* GeNaZn in P4/nmm: DFT (r2SCAN) isotropic shear modulus μ (Hill approximation) 20.64 GPa, isotropic Young's modulus in the Voigt–Reuss–Hill (VRH) scheme 52.45 GPa, elastic constant C11 62.85 GPa, elastic constant C12 19.36 GPa, elastic constant C13 31.37 GPa, elastic constant C33 53.32 GPa
* As3BGaIn in Imm2: PET-OMat-S (machine-learned potential) isotropic shear modulus μ (Hill approximation) 38.54 GPa, isotropic Young's modulus in the Voigt–Reuss–Hill (VRH) scheme 97.72 GPa, Poisson's ratio νH in the Hill approximation 0.268, Vickers hardness (empirical model) 5.820 GPa, speed of sound (longitudinal, polycrystalline) 4.781 km s⁻¹, shear sound speed (polycrystalline) 2.693 km s⁻¹
* C2MoV in R3m: PET-MAD-S 1.6 (machine-learned potential) isotropic shear modulus μ (Hill approximation) 47.18 GPa, isotropic Young's modulus in the Voigt–Reuss–Hill (VRH) scheme 131.8 GPa, elastic constant C11 264.8 GPa, elastic constant C12 168.4 GPa, elastic constant C13 188.1 GPa, elastic constant C33 301.5 GPa
* ordered Sc0.5In0.5N in R3m: DFT-PBEsol isotropic shear modulus μ (Hill approximation) 45.89 GPa, isotropic Young's modulus in the Voigt–Reuss–Hill (VRH) scheme 124.3 GPa, elastic constant C11 229.9 GPa, elastic constant C12 113.7 GPa, elastic constant C13 90.42 GPa
* In2SbP in P-4m2: PET-OMAD-S (machine-learned potential) isotropic shear modulus μ (Hill approximation) 23.16 GPa, isotropic Young's modulus in the Voigt–Reuss–Hill (VRH) scheme 60.37 GPa, maximum phonon frequency at Γ (simulation cell) 285.7 cm⁻¹, enthalpy of mixing ΔH_mix from the F-43m end members InP and InSb 42.96 meV/atom, Poisson's ratio νH in the Hill approximation 0.303, speed of sound (longitudinal, polycrystalline) 3.917 km s⁻¹
* Nb in Im-3m: PET-OMAD-S (machine-learned potential) isotropic shear modulus μ (Hill approximation) 22.19 GPa, isotropic Young's modulus in the Voigt–Reuss–Hill (VRH) scheme 63.39 GPa, elastic constant C11 196.3 GPa, elastic constant C12 123.0 GPa, elastic constant C44 15.66 GPa, Poisson's ratio νH in the Hill approximation 0.428; vs observed: shear modulus 37.5 GPa (bcc, polycrystal, 298 K, commercial purity), Young's modulus 104.9 GPa (bcc, polycrystal, 298 K), C11 246 GPa (bcc), C12 134 GPa, C44 28.73 GPa (bcc, single crystal, 300 K, adiabatic), Poisson's ratio 0.397 (bcc, 298 K)
* CNbRuTa in P-6m2: PET-MAD-S 1.6 (machine-learned potential) isotropic shear modulus μ (Hill approximation) 79.41 GPa, isotropic Young's modulus in the Voigt–Reuss–Hill (VRH) scheme 214.7 GPa, elastic constant C11 387.6 GPa, elastic constant C12 122.2 GPa, elastic constant C13 183.0 GPa, elastic constant C33 450.2 GPa
* BeTe in F-43m, pressurized to 6 GPa: DFT-PBEsol isotropic shear modulus μ (Hill approximation) 44.66 GPa, isotropic Young's modulus in the Voigt–Reuss–Hill (VRH) scheme 113.7 GPa, elastic constant C11 124.9 GPa, elastic constant C12 62.34 GPa, elastic constant C44 56.69 GPa; vs observed: BeTe (F-43m): C11 89 GPa (film, Raman frequencies of folded acoustic phonons)
* rock-salt RbI in Fm-3m: DFT-PBEsol isotropic shear modulus μ (Hill approximation) 5.30 GPa, isotropic Young's modulus in the Voigt–Reuss–Hill (VRH) scheme 13.71 GPa, elastic constant C11 27.35 GPa, elastic constant C12 2.93 GPa, elastic constant C44 2.79 GPa; vs observed: shear modulus 4.99 GPa (rock salt, 295 K, Hill average of measured single-crystal constants, ultrasonic pulse), Young's modulus 13.04 GPa (NaCl structure, polycrystal, 298 K, Voigt-Reuss-Hill average of single-crystal constants, from single-crystal elastic constants), C11 25.6 GPa (rock-salt, single crystal, 300 K), C12 3.4 GPa, C44 2.8 GPa (rock-salt)
* cubic KO3Ta: DFT-PBEsol isotropic shear modulus μ (Hill approximation) 128.9 GPa, isotropic Young's modulus in the Voigt–Reuss–Hill (VRH) scheme 319.5 GPa, elastic constant C11 455.7 GPa, elastic constant C12 78.05 GPa, elastic constant C44 99.45 GPa; vs observed: shear modulus 124 GPa, Young's modulus 316 GPa, C11 434.4 GPa (cubic perovskite, single crystal, Brillouin scattering), C12 102.7 GPa (cubic perovskite, single crystal, Brillouin scattering), C44 99 GPa (cubic perovskite, single crystal, Brillouin scattering)
* IrPdSi2 in P4/mmm: PET-OMat-S (machine-learned potential) isotropic shear modulus μ (Hill approximation) 13.23 GPa, isotropic Young's modulus in the Voigt–Reuss–Hill (VRH) scheme 38.73 GPa, elastic constant C11 217.4 GPa, elastic constant C12 164.2 GPa, elastic constant C13 157.7 GPa, elastic constant C33 212.1 GPa
* rock-salt BrRb: PET-OMAD-S (machine-learned potential) isotropic shear modulus μ (Hill approximation) 6.79 GPa, isotropic Young's modulus in the Voigt–Reuss–Hill (VRH) scheme 17.24 GPa, elastic constant C11 31.12 GPa, elastic constant C12 3.10 GPa, elastic constant C44 3.99 GPa, maximum phonon frequency at Γ (simulation cell) 85.78 cm⁻¹; vs observed: shear modulus 6.46 GPa (rock salt, single crystal, 300 K, Hill average of measured single-crystal constants, ultrasonic pulse), Young's modulus 16.71 GPa (NaCl structure, polycrystal, 298 K, Voigt-Reuss-Hill average of single-crystal constants, from single-crystal elastic constants), C11 31.6 GPa (295 K), C12 4.8 GPa (single crystal), C44 4.085 GPa (4.2 K)
* Al3BP4 in P-43m: DFT-PBEsol isotropic shear modulus μ (Hill approximation) 57.85 GPa, isotropic Young's modulus in the Voigt–Reuss–Hill (VRH) scheme 145.6 GPa, maximum phonon frequency at Γ (simulation cell) 581.2 cm⁻¹, enthalpy of mixing ΔH_mix from the F-43m end members BP and AlP 159.1 meV/atom, Poisson's ratio νH in the Hill approximation 0.258, Vickers hardness (empirical model) 8.736 GPa
* Al2Ti3W3 in R32: EAM (force field) isotropic shear modulus μ (Hill approximation) 62.28 GPa, isotropic Young's modulus in the Voigt–Reuss–Hill (VRH) scheme 167.5 GPa, elastic constant C11 245.5 GPa, elastic constant C12 121.6 GPa, elastic constant C13 156.6 GPa, elastic constant C33 266.5 GPa
* Mg2O6SnTi in R3: PET-OMAD-S (machine-learned potential) isotropic shear modulus μ (Hill approximation) 77.49 GPa, isotropic Young's modulus in the Voigt–Reuss–Hill (VRH) scheme 199.1 GPa, maximum phonon frequency at Γ (simulation cell) 658.5 cm⁻¹, enthalpy of mixing ΔH_mix from the R-3 end members MgTiO3 and MgSnO3 31.77 meV/atom, Poisson's ratio νH in the Hill approximation 0.285, speed of sound (longitudinal, polycrystalline) 7.332 km s⁻¹
* As2GaIn2P in I-4m2: SevenNet-0 (machine-learned potential) isotropic shear modulus μ (Hill approximation) 23.37 GPa, isotropic Young's modulus in the Voigt–Reuss–Hill (VRH) scheme 61.03 GPa, elastic constant C11 87.46 GPa, elastic constant C12 30.73 GPa, elastic constant C13 39.42 GPa, elastic constant C33 77.87 GPa
* CoCu2Al in P4/mmm: EAM (force field) (remark: doubtful: it relaxed to a cell whose proportions differ from the given one's by over 8%) isotropic shear modulus μ (Hill approximation) 26.01 GPa, isotropic Young's modulus in the Voigt–Reuss–Hill (VRH) scheme 70.88 GPa, Poisson's ratio νH in the Hill approximation 0.362
* BAlN2 in R3m: DFT-PBEsol isotropic shear modulus μ (Hill approximation) 141.5 GPa, isotropic Young's modulus in the Voigt–Reuss–Hill (VRH) scheme 357.8 GPa, elastic constant C11 433.7 GPa, elastic constant C12 174.2 GPa, elastic constant C13 100.9 GPa
* BaMg3S4 in Pm-3m: DFT-PBEsol isotropic shear modulus μ (Hill approximation) 37.33 GPa, isotropic Young's modulus in the Voigt–Reuss–Hill (VRH) scheme 93.29 GPa, maximum phonon frequency at Γ (simulation cell) 357.4 cm⁻¹, Poisson's ratio νH in the Hill approximation 0.250, speed of sound (longitudinal, polycrystalline) 5.945 km s⁻¹, shear sound speed (polycrystalline) 3.434 km s⁻¹
* B2NP in Cm, [010] axis strained uniaxially by -1.5%: PBE+D3(BJ) isotropic shear modulus μ (Hill approximation) 105.9 GPa, isotropic Young's modulus in the Voigt–Reuss–Hill (VRH) scheme 269.6 GPa, strain-induced change in total energy 3.329 meV/atom, σ_uniaxial (tensile > 0) -7.431 GPa, Poisson's ratio νH in the Hill approximation 0.273
* In3P2As in I-4m2: PET-OMat-S (machine-learned potential) isotropic shear modulus μ (Hill approximation) 29.07 GPa, isotropic Young's modulus in the Voigt–Reuss–Hill (VRH) scheme 73.94 GPa, elastic constant C11 99.35 GPa, elastic constant C12 21.60 GPa, elastic constant C13 41.22 GPa, elastic constant C33 78.94 GPa
* C2TaTiV in R3m: PET-OMAD-S (machine-learned potential) isotropic shear modulus μ (Hill approximation) 116.6 GPa, isotropic Young's modulus in the Voigt–Reuss–Hill (VRH) scheme 294.5 GPa, elastic constant C11 409.3 GPa, elastic constant C12 96.08 GPa, elastic constant C13 120.2 GPa, elastic constant C33 372.0 GPa
* Pb3SnTe4 in Pm-3m: WC isotropic shear modulus μ (Hill approximation) 28.79 GPa, isotropic Young's modulus in the Voigt–Reuss–Hill (VRH) scheme 71.94 GPa, maximum phonon frequency at Γ (simulation cell) 96.32 cm⁻¹, enthalpy of mixing ΔH_mix from the Fm-3m end members PbTe and SnTe 4.195 meV/atom, Poisson's ratio νH in the Hill approximation 0.249, speed of sound (longitudinal, polycrystalline) 3.326 km s⁻¹
* Sn7Ge in P-43m: PET-OMAD-S (machine-learned potential) isotropic shear modulus μ (Hill approximation) 18.50 GPa, isotropic Young's modulus in the Voigt–Reuss–Hill (VRH) scheme 48.14 GPa, maximum phonon frequency at Γ (simulation cell) 199.7 cm⁻¹, ΔE_mix vs. Fd-3m Ge and Fd-3m Sn 20.32 meV/atom, Poisson's ratio νH in the Hill approximation 0.301, Vickers hardness (empirical model) 2.794 GPa
* BaP2Pd2 in I4/mmm: PET-OMAD-S (machine-learned potential) isotropic shear modulus μ (Hill approximation) 44.18 GPa, isotropic Young's modulus in the Voigt–Reuss–Hill (VRH) scheme 116.2 GPa, elastic constant C11 147.7 GPa, elastic constant C12 80.22 GPa, elastic constant C13 84.94 GPa, elastic constant C33 148.6 GPa
* zinc-blende HgSe in F-43m, at 6 GPa: DFT-PBEsol isotropic shear modulus μ (Hill approximation) 9.24 GPa, isotropic Young's modulus in the Voigt–Reuss–Hill (VRH) scheme 26.68 GPa, elastic constant C11 85.49 GPa, elastic constant C12 77.20 GPa, elastic constant C44 15.66 GPa, Poisson's ratio νH in the Hill approximation 0.444; vs observed: HgSe (F-43m) at ambient pressure: shear modulus 14.8 GPa (isotropic average of measured elastic constants), C11 61 GPa (300 K), C12 46.4 GPa (ultrasonic), C44 22 GPa (at 300 K, by pulse-echo sound-velocity measurements), Poisson's ratio 0.361 (isotropic average of measured elastic constants)
* IrSn2 in Fm-3m: PET-OMAD-S (machine-learned potential) isotropic shear modulus μ (Hill approximation) 34.76 GPa, isotropic Young's modulus in the Voigt–Reuss–Hill (VRH) scheme 95.08 GPa, elastic constant C11 173.7 GPa, elastic constant C12 92.58 GPa, elastic constant C44 31.35 GPa, Poisson's ratio νH in the Hill approximation 0.367
* CdPbSe2 in R-3m: DFT (LDA) isotropic shear modulus μ (Hill approximation) 28.49 GPa, isotropic Young's modulus in the Voigt–Reuss–Hill (VRH) scheme 74.90 GPa, elastic constant C11 104.8 GPa, elastic constant C12 47.66 GPa, elastic constant C13 51.95 GPa
* chalcopyrite AgAlS2 in I-42d: DFT-PBEsol isotropic shear modulus μ (Hill approximation) 21.15 GPa, isotropic Young's modulus in the Voigt–Reuss–Hill (VRH) scheme 57.98 GPa, elastic constant C11 95.47 GPa, elastic constant C12 66.18 GPa, elastic constant C13 65.08 GPa
* PtSiTi in F-43m: PET-OMAD-S (machine-learned potential) isotropic shear modulus μ (Hill approximation) 68.44 GPa, isotropic Young's modulus in the Voigt–Reuss–Hill (VRH) scheme 182.1 GPa, elastic constant C11 243.3 GPa, elastic constant C12 147.4 GPa, elastic constant C44 86.89 GPa, Poisson's ratio νH in the Hill approximation 0.331
* KNa3H4 in Pm-3m: DFT-PBEsol isotropic shear modulus μ (Hill approximation) 16.40 GPa, isotropic Young's modulus in the Voigt–Reuss–Hill (VRH) scheme 39.02 GPa, maximum phonon frequency at Γ (simulation cell) 908.6 cm⁻¹, enthalpy of mixing ΔH_mix from the Fm-3m end members NaH and KH 45.77 meV/atom, Poisson's ratio νH in the Hill approximation 0.189, speed of sound (longitudinal, polycrystalline) 5.452 km s⁻¹
* ThCr2Si2-type Co2ScSi2: PET-OMAD-S (machine-learned potential) isotropic shear modulus μ (Hill approximation) 94.48 GPa, isotropic Young's modulus in the Voigt–Reuss–Hill (VRH) scheme 237.3 GPa, elastic constant C11 261.7 GPa, elastic constant C12 111.9 GPa, elastic constant C13 107.2 GPa, elastic constant C33 284.4 GPa